omega-columbium (P6/mmm) was studied in PET-OMat-S (machine-learned potential), where its mean atomic volume equals 19 Å3/atom. Experiment gives Nb (Im-3m) a volume of 18.56 Å³/atom (diffraction). Within LDA, Sn2Ge2Se3Te (Pmmm) (remark: doubtful: it includes the strain energy of another functional's geometry) is found to have a formation enthalpy of -0.2 eV per atom. Ti2WNiSi4 (Pm) (biaxial ε_∥ = -3%, (100) plane) was studied in GGA-PBEsol, where its near-Fermi-level density of states (DOS, window half-width ≈ 0.2 eV) equals 0.438 states/eV per atom, its strain energy per atom equals 14.89 meV/atom and its half-trace of the in-plane stress tensor (compression negative) equals -6.424 GPa. Within r²SCAN, MnB2O4 (C2/c) is found to have a total magnetic moment per atom of 0.0 μ_B/atom. Within GGA-PBEsol, MnSeTe (P2_1/c) (+1.2% [001] uniaxial strain) is found to have a near-Fermi-level density of states (DOS, window half-width ≈ 0.4 eV) of 0.671 states/eV per atom, a spin polarization near the Fermi level of 8.67 %, a largest atomic spin magnetic moment of 3.214 μB, a strain energy per atom of 1.090 meV/atom and an applied uniaxial stress (σ > 0 for tension) of 1.840 GPa. Within GGA-PBEsol, Cu3Ag3Sn2 (Pmm2) is found to have a mean atomic volume of 16 Å3/atom. cubic caesium lead bromide (Pm-3m) (under an applied pressure of 2 GPa) was studied in PET-MAD-S 1.6+D3(BJ) (machine-learned potential), where its mean atomic volume equals 38 Å3/atom. When CsPbBr3 (Pm-3m) at ambient pressure is measured, the volume is 40.45 Å³/atom (diffraction). Within r²SCAN, K3Sb2Cl9 (P321) is found to have a calculated lowest direct bandgap of 2.900 eV. GaAl11 (Amm2) ([010], [001] shear strain component = +3.38%) was studied in PET-MAD-S 1.6 (machine-learned potential), where its strain energy per atom equals 1.674 meV/atom and its shear stress σ_s equals 1.020 GPa. Within HSE06, titanium orthosilicate (TiSiO4) (P2) (-3.6% [010] uniaxial strain) is found to have a calculated VBM–CBM gap of 5.4 eV. PdNi3Ag2Sn2 (Pm) (biaxial ε_∥ = +0.75%, (010) plane) was studied in GGA-PBE, where its lattice constant a equals 4.721 angstrom, its cell parameter along the b axis equals 4.442 angstrom, its lattice parameter c equals 5.991 angstrom, its density equals 9.721 g/cm3, its mean nearest-neighbour distance equals 2.689 angstrom and its minimum first-shell distance around Pd equals 2.719 angstrom. Ba2TiSnO6 (P4/mmm) (-3% biaxial strain in (110), no Poisson relaxation) was studied in GLLB-SC, where its calculated lowest direct bandgap equals 4.120 eV.